Calculated properties

compound	symmetry	case	theory	remark	result	lab value
BaN2Zr	P4/nmm	-	PBEsol	-	Voigt–Reuss–Hill shear modulus 40.34 GPa; Hill-averaged Young's modulus 107.8 GPa; elastic modulus C11 161.3 GPa; elastic modulus C12 120.7 GPa; elastic modulus C13 75.66 GPa	-
Mg2SiO4 (magnesium orthosilicate)	P-3m1	-	PBEsol	-	static k value 8	Mg2SiO4 (forsterite, Pnma): static permittivity 6.2 (at 1 MHz)
GaAl3N4	Amm2	-	PBEsol+D3(BJ)	-	atomic volume 11 Å3/atom	-
LaPdSn	P6_3/mmc	-	r2SCAN	-	B0 72 GPa	-
ordered In0.4Al0.6P0.4As0.6	R3m	-	PBEsol	-	elastic modulus C13 38.39 GPa; elastic modulus C33 135.2 GPa; elastic modulus C44 31.06 GPa; Poisson's ratio (Voigt–Reuss–Hill average) 0.281; empirically estimated Vickers hardness 5.384 GPa; polycrystalline P-wave velocity 5.313 km/s	-
tetradymite-type Sb2SeTe2	R-3m	at 4 GPa	LDA	without LO-TO splitting	highest-frequency Γ mode without LO–TO splitting 191 cm⁻¹	Sb2SeTe2 (rhombohedral tetradymite-type, R-3m) at ambient pressure: highest zone-centre phonon 168 cm⁻¹ (300 K, polarised micro-Raman)
CGaV2	R-3m	-	HSE12s	-	calculated band gap Eg 0.0 eV	-
CsAg2TlCl4	P2/m	-	AK13	doubtful	CBM effective mass 0.67 m_e	-